Computed values

1. SiO2 (No. 82): non-SCC DFTB (tight binding) (remark: doubtful) V/N 14.9 A^3/atom [experiment: SiO2 (P3221): volume 12.56 Å³/atom (diffraction)]
2. tetragonal BaFe2As2: PET-OMat-S (machine-learned potential) V/N 20.1 A^3/atom [experiment: volume 20.43 Å³/atom (293 K, diffraction)]
3. anticotunnite Na2S: DFT (PBEsol) V/N 21.0 A^3/atom [experiment: Na2S (Fm-3m): volume 23.39 Å³/atom (diffraction)]
4. BaSrAlNbO6 (I4/mmm): DFT (r2SCAN) V/N 12.5 A^3/atom
5. NbRh (No. 123): DFT (r2SCAN) V/N 15.6 A^3/atom [experiment: volume 15.38 Å³/atom (diffraction)]
6. InGa3Al2P2As4 (No. 6): DFT (PBEsol) V/N 22.7 A^3/atom
7. TiSnS2Se2 (No. 8): PBE+D3(BJ) V/N 22.3 A^3/atom
8. In2S3 (No. 8): DFT (PBEsol) V/N 25.7 A^3/atom [experiment: In2S3 (R-3c): volume 21.83 Å³/atom (diffraction)]
9. double perovskite Cs2AgSbCl6: PET-OMAD-S (machine-learned potential) V/N 29.6 A^3/atom [experiment: volume 30.32 Å³/atom (213 K, diffraction)]
10. AlSe (No. 12): r²SCAN+D4 V/N 26.6 A^3/atom
11. CsCl-type MgPd: DFT (PBEsol) V/N 15.6 A^3/atom [experiment: volume 15.19 Å³/atom (diffraction)]
12. VCr2Ta3C6 (No. 143): revPBE V/N 10.9 A^3/atom
13. α-Sn: PET-OMat-S (machine-learned potential) V/N 36.8 A^3/atom [experiment: volume 34.19 Å³/atom (diffraction)]
14. AlCu (No. 187): DFT (PBE) V/N 13.7 A^3/atom [experiment: AlCu (C2/m): volume 14.03 Å³/atom (diffraction)]
15. cubic CsPbBr3 (No. 221): PET-OMat-S (machine-learned potential) V/N 43.3 A^3/atom [experiment: volume 40.45 Å³/atom (diffraction)]
16. In2AlN3 (Cmc21): PET-OMat-S (machine-learned potential) V/N 14.0 A^3/atom
17. KNaTeO3 (P3): DFT (PBEsol) V/N 17.3 A^3/atom
18. Li2AlGa2As (P3m1): DFT (PBEsol) V/N 17.9 A^3/atom
19. CoNi (No. 227): EAM (force field) V/N 11.0 A^3/atom
20. Pd (No. 227): SevenNet-0 (machine-learned potential) V/N 15.8 A^3/atom [experiment: Pd (Fm-3m): volume 14.71 Å³/atom (diffraction)]
21. MgCdSSe (P3m1): DFT (LDA) V/N 24.9 A^3/atom
22. diamond cubic Si (No. 227): DFT (r2SCAN) V/N 20.1 A^3/atom [experiment: volume 20.02 Å³/atom (diffraction)]
23. SnGeSi4 (No. 20): GFN1-xTB (tight binding) V/N 23.7 A^3/atom
24. Y3ScGaInN6 (No. 8): DFT (PBE) V/N 13.3 A^3/atom
25. alpha-Ti (P63/mmc): PET-OMat-S (machine-learned potential) V/N 17.3 A^3/atom [experiment: volume 17.66 Å³/atom (diffraction)]
26. ordered Sn0.25Ge0.25Si0.5O2 (No. 5): DFT (PBE) V/N 16.2 A^3/atom
27. BiBa3N (No. 194): WC V/N 33.1 A^3/atom
28. Mg (No. 166): DFT (LDA) V/N 21.6 A^3/atom [experiment: Mg (P63/mmc): volume 23.79 Å³/atom (diffraction)]
29. ZrNi4As2 (No. 136): SevenNet-0 (machine-learned potential) V/N 13.5 A^3/atom
30. Bi2Te3 (No. 166): r²SCAN+D4 V/N 35.3 A^3/atom [experiment: volume 33.95 Å³/atom (diffraction)]
31. Sn3ZnO4 (No. 25): MACE-MPA-0+D3(BJ) (machine-learned potential) V/N 18.0 A^3/atom
32. GeSb (No. 194): DFT (PBE) V/N 24.9 A^3/atom